Simulation summary

[HSE06+D3] MgVI4 (P2/m): electron effective mass m* = 0.50 m_0
[DFT (LDA)] orthorhombic PuOsB4 (Cmmm) (remark: not the ground state): density of electronic states g(E) within roughly 0.4 eV on either side of the Fermi level = 0.891 states/eV per atom, spin polarisation near the Fermi level = 71.37 %, maximum local spin moment = 4.081 Bohr magnetons
[DFT-HSE06] rhombohedral NaSmTe2 (R-3m): maximum local spin moment = 5.146 Bohr magnetons
[r2SCAN+D3(BJ)] 1T-ZrTe2 (P-3m1): lattice constant a = 3.977 Å, c-axis lattice parameter = 6.724 Å; vs lab value: a = 3.946, c = 6.624 Å (single crystal, single-crystal X-ray diffraction)
[DFT-r2SCAN] AgIn (P6/mmm), (10-10) surface, 18.1 Å film: work function = 4.06 eV
[r2SCAN+rVV10+SOC] fluorite-type PtSn2, tantalum dopant on a tin site, 1 of 16 replaced: density of electronic states g(E) within roughly 0.4 eV on either side of the Fermi level = 0.346 states/eV per atom
[WC] hexagonal Co (P6/mmm): magnetic moment per atom = 1.61 μB/atom; vs lab value: Co (hcp, P63/mmc): saturation moment per atom = 1.74 μB (bulk)
[DFT-PBEsol] monoclinic CsVS2 (C2/c): density of electronic states g(E) within roughly 0.2 eV on either side of the Fermi level = 0.561 states/eV per atom, maximum local spin moment = 0.399 Bohr magnetons
[DFT-PBEsol] orthorhombic MnGaAl (Amm2): magnetic moment per atom = 0.41 μB/atom
[r2SCAN+rVV10] tetragonal MoPd12Sn3 (P4/mmm), gallium dopant on a tin site (site 1 of 2), 1 of 6 replaced: substitution energy E_sub = 0.01 eV
[r2SCAN+rVV10] tetragonal TiIr2In (P4/mmm), (110) surface plane, t_film = 8.4 Å: computed electronic band gap = 0.00 eV
[DFT-HSE06] monoclinic Sn3GeO5 (P21), neutral tin monovacancy (site 2 of 3), calculated in a cell of 36 atoms: avg. 1NN radial relaxation around the defect (+ outward, − inward) = 0.300 Å, maximum displacement of a host atom from its unrelaxed position = 0.706 Å
[PET-OMat-S (machine-learned potential)] tetragonal SrPd2ZnAl (I-4m2): stiffness matrix element C44 = 26.29 GPa, polycrystalline Poisson's ratio ν (Hill average) = 0.381, longitudinal sound speed in the polycrystalline material = 3.800 km s⁻¹, transverse sound velocity vt of the polycrystalline aggregate = 1.665 km s⁻¹, elastic Debye temperature θD = 204.5 K
[DFT-r2SCAN] Ta3V2Ni (Cmmm): mean interatomic distance between tantalum and its 8 nearest neighbouring atoms = 2.703 Å
[DFT-PBEsol] Pb6Sn2TeS3Se4 (Cm) (remark: doubtful: the gap is so narrow that the bands may be crossed or inverted): computed electronic band gap = 0.09 eV
[DFT-PBEsol] rhombohedral MgCr5Te6Se2 (R3m): magnetic moment per atom = 1.14 μB/atom
[DFT-r2SCAN] tetragonal Ni9Al2Ga (P4/mmm): mean atomic volume = 11.0 Å^3/atom
[DFT-PBEsol] K3AlO3 (C2/m), neutral O vacancy (3-fold site), 28-atom cell, from the pure elements: E_f = 5.93 eV
[DFT-HSE06] Mo2S2SeTe, Br substituting for Se in a sheet, 1 in 6 (remark: doubtful): CBM depth below vacuum = 3.64 eV
[DFT-r2SCAN] tetragonal SrSc4Zn5 (P4/mmm), (110) surface plane, t_film = 9.6 Å: density of electronic states g(E) within roughly 0.2 eV on either side of the Fermi level = 0.932 states/eV per atom
[DFT-PBEsol] cubic MgAgP (F-43m), (110) surface plane, t_film = 6.4 Å: surface energy per unit area = 0.82 J/m2
[DFT-PBEsol] PdNiGeSi (Pmn21), (100) surface, 10.0 Å film: surface energy per unit area = 1.55 J/m2
[rev-vdW-DF2] tetragonal ordered PbS0.6Se0.4 (I4/mmm), (110) surface plane, t_film = 6.0 Å: CBM depth below vacuum = 3.02 eV
[r2SCAN+SOC] Ti2WCu (P4/mmm): mean atomic volume = 15.2 Å^3/atom